DFT results

Formula  Symmetry  System  Method  Remark  Result  experiment
InGeTe3  R-3, rhombohedral  temperature: 300, grain: 20  Boltzmann equation in r²SCAN+rVV10  relaxed again to a c axis 7% shorter than its try's  mean κ_lat at T = 300 K obtained by solving the phonon Boltzmann equation with r2SCAN force constants 1.75 W/mK; 300 K lattice thermal conductivity (LTC) in the lowest-κ direction from r2SCAN Boltzmann transport calculations 0.72 W/mK; r2SCAN Boltzmann-transport lattice thermal conductivity anisotropy (highest/lowest direction) at 300 K 3.15; r2SCAN BTE mode-averaged phonon linewidth normalized by frequency at 300 K 2.63 %; coherence fraction κC/(κP + κC) at 300 K from r2SCAN BTE calculations 5.78 %; r2SCAN orientationally averaged lattice thermal conductivity κ_lat for 20 nm grains at 300 K 0.744 W/mK  thermal conductivity 1.083 W/(m K) (polycrystal, 300 K, less the electrons' part, total conductivity less the Wiedemann-Franz electronic part)
SnZrSe4  P-3m1, trigonal  temperature: 300  Boltzmann equation in r²SCAN+rVV10  -  mean κ_lat at T = 300 K obtained by solving the phonon Boltzmann equation with r2SCAN force constants 7.04 W/mK; κ_lat along the lowest-conductivity axis (T = 300 K, r2SCAN+rVV10) 1.32 W/mK; r2SCAN Boltzmann-transport lattice thermal conductivity anisotropy (highest/lowest direction) at 300 K 7.51; mean phonon Γ/ω (r2SCAN+vdW, 300 K) 1.7 %; coherence fraction κC/(κP + κC) at 300 K from r2SCAN BTE calculations 2.00 %  -
MgGa2SiN4  Pmn21  temperature: 300, grain: 20  Boltzmann equation in r²SCAN  -  mean κ_lat at T = 300 K obtained by solving the phonon Boltzmann equation with r2SCAN force constants 74.52 W/mK; 300 K lattice thermal conductivity (LTC) in the lowest-κ direction from r2SCAN Boltzmann transport calculations 69.15 W/mK; r2SCAN Boltzmann-transport lattice thermal conductivity anisotropy (highest/lowest direction) at 300 K 1.14; r2SCAN BTE mode-averaged phonon linewidth normalized by frequency at 300 K 0.41 %; coherence fraction κC/(κP + κC) at 300 K from r2SCAN BTE calculations 0.26 %; r2SCAN orientationally averaged lattice thermal conductivity κ_lat for 20 nm grains at 300 K 8.5 W/mK  -
GaLiTeS  Pna21, orthorhombic  temperature: 300  Boltzmann equation in r²SCAN  -  mean κ_lat at T = 300 K obtained by solving the phonon Boltzmann equation with r2SCAN force constants 5.38 W/mK; 300 K lattice thermal conductivity (LTC) in the lowest-κ direction from r2SCAN Boltzmann transport calculations 4.88 W/mK; r2SCAN Boltzmann-transport lattice thermal conductivity anisotropy (highest/lowest direction) at 300 K 1.29; r2SCAN BTE mode-averaged phonon linewidth normalized by frequency at 300 K 1.70 %; coherence fraction κC/(κP + κC) at 300 K from r2SCAN BTE calculations 1.53 %  -